Bi2S3 (space group Pnma) by r²SCAN+D4 => ΔHf -0.39 eV per atom [observed: formation enthalpy = -143 kJ/mol]
cubic LiBaAlF₆ (space group F4̄3m) by r²SCAN0 => ΔHf -3.94 eV per atom
tetragonal K₂GdInSe₄ (space group I4̄2m) by r²SCAN+rVV10 => ΔHf -1.45 eV per atom
tetragonal LuYV₂O₈ (space group I4̄m2) by r²SCAN => ΔHf -3.27 eV per atom
orthorhombic LiFe₂SbO₆ (space group Fdd2) by r²SCAN+U => ΔHf -1.68 eV per atom
orthorhombic Ca₃Cu₃Ge₄ (space group Cmcm) by r²SCAN => ΔHf -0.51 eV per atom
Na5AuBi2 (space group Pmm2) by r²SCAN+rVV10 => ΔHf -0.41 eV per atom
monoclinic BiCdSe₂Br (space group C2/m) by r²SCAN+rVV10 => ΔHf -0.68 eV per atom
IrTeBr (space group R-3), no spin by r²SCAN+rVV10 => ΔHf -0.29 eV per atom
orthorhombic MnAlSiO₅ (space group Pnnm) by r²SCAN+U => ΔHf -2.88 eV per atom
infinite-layer SrFeO2 (space group P4/mmm) by r²SCAN => ΔHf -2.24 eV per atom
BiHf2TaO8 (space group P2) by r²SCAN => ΔHf -3.06 eV per atom